Computed values

- SrCa2Al9 (space group R-3m): r2SCAN meta-GGA V/N 20.8 A^3/atom
- Ba4TiP4 (space group P-43n): r2SCAN+rVV10 V/N 31.7 A^3/atom [lab value: volume = 31.70 Å³/atom (diffraction)]
- Sc4Ir7P6 (space group Im-3m): r2SCAN meta-GGA V/N 14.8 A^3/atom
- Y2Ni4IrGa3 (space group P-4m2): r2SCAN meta-GGA V/N 15.8 A^3/atom
- Ba5Sb2OSe (space group P4/mmm): r2SCAN+rVV10 V/N 36.7 A^3/atom
- Hf6Zr2N (space group Fm-3m): r2SCAN meta-GGA V/N 20.3 A^3/atom
- Cs4MnSe4 (space group Ccce): r2SCAN+rVV10 V/N 39.5 A^3/atom
- NaTlPuBr6 (space group P-31c): r2SCAN+U V/N 37.3 A^3/atom